Simulation summary

crystal, symmetry, system, theory, calculated smallest direct gap [eV], experimental value
tetragonal HfO2, -, (001)-plane biaxial strain: -1%, GW (G₀W₀@PBE), 6.160, "unstrained HfO2 (monoclinic, P21/c): smallest direct gap 5.61 eV (powder, 300 K, diffuse reflectance)"
RbCl, Fm-3m, constrained to the RbBr lattice, HSE06@PBE, 5.921, "unstrained RbCl (rocksalt, Fm-3m): band gap 8.2 eV (80 K, direct, Γ15(3/2)-Γ1 interband threshold, optical absorption)"
beta-BiF3, -, (001)-plane biaxial strain: +2%, HSE06@PBE, 6.766, -
AlB3As4, P-6m2, -, LDA, 0.426, -
MoW3Te8, P-6m2, (0001)-plane biaxial strain: -3%, HSE06@PBE, 1.508, -
TaLaBa2O6, Pmm2, 2 GPa, HSE06@PBE, 4.832, -
GeSb2S4, I-4m2, constrained to the GeSb2Se4 lattice, RPBE, 0.147, -
CdPbO2, P4mm, -, HSE06@PBE, 2.989, -
zinc-blende ZnTe, -, -, r2SCAN, 1.848, band gap 2.28 eV (298 K)
beta-quartz SiO2, -, "(0001) plane strained biaxially by +3%, remaining dimensions unchanged", PBE, 5.445, "unstrained SiO2 (P42/mnm): optical gap 8.75 eV (single crystal, 290 K, optical absorption threshold)"
TiBa3O5, I4/mcm, -, HSE06, 4.046, -
Al5GaPAs5, Cm, -, r2SCAN, 2.055, -